| formula | symmetry | system | theory | remark | result | measured |
|---|---|---|---|---|---|---|
| Mg4La2PtPd | Amm2 | (010) surface, 10.7 Å film | r2SCAN+D3(BJ)+SOC | doubtful: it includes the strain energy of another functional's geometry | E_surf 1.2 J m⁻² | - |
| rhombohedral MgPbSe2 | No. 160 | - | r2SCAN+rVV10 | - | E_f -1.0 eV per atom | - |
| tetragonal GeMgN2(110) | No. 122 | 8.3 Å thick film | HSE06 | - | calculated band gap 3.1 eV | GeMgN2 (Pna21): band gap = 4.28 eV (film, optical transmittance) |
| BaOsF6 | R-3 | (11-20) surface, 7.5 Å film | HISS | - | largest local spin magnetic moment μ_spin 1.224 μB | - |
| tetragonal AsCsK2O4(100) | No. 121 | 15.9 Å thick film | HSE06 | - | calculated lowest direct bandgap 4.435 eV | - |
| monoclinic AgAs4Ba4Cu2Li | No. 8 | - | LDA | - | calculated band gap 0.0 eV | - |
| orthorhombic B8CrW | No. 47 | - | LDA | doubtful: it includes the strain energy of another functional's geometry | E_mix (ref. CrB4 and WB4, both Pnnm) 22.84 meV per atom | - |
| orthorhombic Au3InSb | No. 59 | - | PET-MAD-S 1.6 (machine-learned potential) | - | G_VRH 18.28 GPa; VRH Young's modulus 51.23 GPa; highest Γ-point phonon frequency of the simulation cell 162.0 cm-1; polycrystalline Poisson's ratio ν (Hill average) 0.401; polycrystalline longitudinal sound velocity 2.937 km/s; polycrystalline shear wave velocity 1.194 km/s | - |
| hexagonal AlNNbTi(11-20) | No. 187 | 7.5 Å thick film | r²SCAN | - | calculated band gap 0.0 eV | - |
| monoclinic Ge2Ti | No. 11 | - | PBEsol | - | G_VRH 81.85 GPa; VRH Young's modulus 199.8 GPa; polycrystalline Poisson's ratio ν (Hill average) 0.220; polycrystalline longitudinal sound velocity 5.788 km/s; polycrystalline shear wave velocity 3.466 km/s; Debye temperature from elastic constants 456.1 K | - |
| trigonal Mo2NbSe2Te4 | No. 156 | - | r2SCAN+SOC | - | N(E) within ~0.4 eV of EF 0.480 states/eV per atom | - |
| tetragonal Cr2Mn3V | No. 123 | Co-for-Cr substitution, sublattice concentration 1/8 | r²SCAN | doubtful: the cells may be in different spin or electronic states, so their differences needn't come from the stated change | cell length a 3.012 Å; lattice parameter c 9.032 Å; ⟨dNN⟩ (dopant site, 8-fold coordination) 2.582 Å; relative change in mean atomic volume 22.59 % | - |
| trigonal Au2NiSb6 | No. 162 | neutral interstitial Sb, supercell of 27 atoms | r²SCAN | - | largest atomic shift in the host crystal 0.146 Å | - |
| PtCu3 | I4/mmm | - | PBEsol | - | N(E) within ~0.2 eV of EF 0.340 states/eV per atom; average Fermi velocity 7.169 10⁵ m/s | - |
| HfZr2SnO8 | P-42m | - | Hartree-Fock | - | atomic volume 11 Å3/atom | - |
| CCdTi2 MAX phase | - | neutral missing Ti atom, supercell of 32 atoms | PBEsol | - | N(E) within ~0.4 eV of EF 0.692 states/eV per atom | - |
| hexagonal B2BaRh3 | No. 191 | - | PBEsol | - | N(E) within ~0.4 eV of EF 0.305 states/eV per atom | - |
| orthorhombic N6OP4 | No. 58 | Sb-for-P substitution (next to 4 N), sublattice concentration 1/16 | MS1 | - | calculated maximum bandgap in the neighbourhood of the Fermi energy 3.264 eV; calculated gap between the highest occupied and lowest unoccupied levels 3.264 eV | - |
| Ta5NbS8 | Pm | - | PET-MAD-S 1.6 (machine-learned potential) | - | atomic volume 19 Å3/atom | - |
| hexagonal BIr(11-20) | No. 187 | 4.5 Å thick film | r2SCAN+SOC | - | N(E) within ~0.2 eV of EF 0.551 states/eV per atom | - |
| triclinic Al5GeIn2Sb6 | No. 1 | dopants far apart | r²SCAN | - | cell length a 7.640 Å; cell parameter along the b axis 7.619 Å; lattice parameter c 15.73 Å; shortest Ge–Ge distance 7.402 Å | - |
| trigonal CuMg6Pd2(11-20) | No. 164 | 9.1 Å thick film | HSE06 | doubtful: it includes the strain energy of another functional's geometry | E_surf 0.9 J m⁻² | - |
| hexagonal WO3 | P6/mmm | Mn substituting for W, 1 in 6 | PBEsol | - | substitution energy E_sub 5.8 eV | - |
| monoclinic LaScSe4Tl2 | No. 10 | Cd-for-Tl substitution (site 2 of 2), sublattice concentration 1/8 | BLYP+U | doubtful: the moment doesn't fit the electron count, so bands are partly filled on this k-mesh | total magnetization of the cell 0.660 μB; largest local spin magnetic moment μ_spin 0.143 μB | - |
| monoclinic HfSi3Ti2 | No. 5 | - | PBEsol | - | N(E) within ~0.4 eV of EF 0.413 states/eV per atom; G_VRH 97.61 GPa; VRH Young's modulus 242.2 GPa; highest Γ-point phonon frequency of the simulation cell 468.2 cm-1; E_mix (ref. TiSi and HfSi, both Cmcm) 22.20 meV per atom; polycrystalline Poisson's ratio ν (Hill average) 0.241 | - |
| monoclinic CoNiSi2(001) | No. 4 | 8.8 Å thick film | vdW-DF2 | - | electron work function 4.7 eV | - |
| γ-InSe | R3m | - | rev-vdW-DF2 | - | calculated lowest direct bandgap 0.157 eV | smallest direct gap = 1.35 eV (rhombohedral) |
| rhombohedral AlLiO6Pb2 | No. 146 | Cd-for-Li substitution, sublattice concentration 1/4 | PET-MAD-S 1.6 (machine-learned potential) | - | substitution energy E_sub 1.3 eV | - |
| monoclinic AgCu4 | No. 12 | - | EAM (force field) | - | atomic volume 13 Å3/atom | - |
| cubic Ag2CuMg(110) | No. 225 | 8.9 Å thick film | PBEsol | - | N(E) within ~0.2 eV of EF 0.403 states/eV per atom | - |
| tetragonal Pd4Sc5Zn(101) | No. 123 | 9.6 Å thick film | BEEF-vdW | - | electron work function 3.9 eV | - |
| orthorhombic AsLa5P4(001) | No. 71 | 10.6 Å thick film | HSE06 | - | electron work function 3.3 eV | - |